Calculated properties

okayamalite (Ca2B2SiO7), -1% uniaxial strain along [100] by HSE06 hybrid DFT => theoretical smallest direct gap 7.875 eV
Ti6GeSb (Pm-3) by DFT (PBEsol) => formation energy -0.4 eV/atom
Si2H2Cl4 (P2_1/c, No. 14) by MS-PBEl => theoretical band gap 5.2 eV
ZnS (P3m1), -2.4% biaxial strain in the (11-20) plane by r2SCAN meta-GGA => lattice constant a 3.761 Å, lattice constant c 30.37 Å, density 4.257 g/cm³, mean distance to the nearest neighbour 2.303 Å, shortest distance from S to its first shell of neighbours 2.299 Å, longest distance from S to its first shell of neighbours 2.323 Å [experiment: unstrained ZnS (α, wurtzite, P63mc): density = 4.08 g/cm³]
CsCl-type PdAl, +1.6% biaxial strain in the (001) plane by r2SCAN meta-GGA (remark: doubtful: the k-mesh, or the interpolation on it, may be too coarse) => density 7.733 g/cm³, mean distance to the nearest neighbour 2.651 Å, shortest distance from Al to its first shell of neighbours 2.651 Å, longest distance from Al to its first shell of neighbours 2.651 Å, strain normal to the (001) plane -2.343 % [experiment: unstrained PdAl (cubic, Pm-3m): density = 7.812 g/cm³ (phase stable above 1128 K, X-ray)]
WCuNi6 (P4/mmm, No. 123) by PET-OMat-S (machine-learned potential) => elastic constant C44 125.8 GPa, Poisson's ratio (Hill average) 0.312, longitudinal speed of sound in a polycrystal 5.492 km/s, transverse speed of sound in a polycrystal 2.870 km/s, elastic Debye temperature 424.2 K
Sc3Ga2Al2N7 (R3m, No. 160) by HSE06 hybrid DFT => formation energy -1.2 eV/atom
C12H10Cl2HgN2O4 (P-1, No. 2), at 2 GPa by HSE06+D3(BJ) => theoretical smallest direct gap 3.112 eV
Ge2SnSiO8 (Pmmm, No. 47), +1% uniaxial strain along [001] by HSE06 hybrid DFT => theoretical band gap 3.5 eV
TaAg3 (P-6m2, No. 187) by TM => volume 17 Å³/atom
CaCuAs (P4/nmm, No. 129) by DFT (PBEsol) => formation energy -0.8 eV/atom
rock-salt SnSe (Fm-3m, No. 225), +2.25% biaxial strain in the (111) plane by WC => volume 27 Å³/atom [experiment: unstrained SnSe (Fm-3m): volume = 27.27 Å³/atom (diffraction)]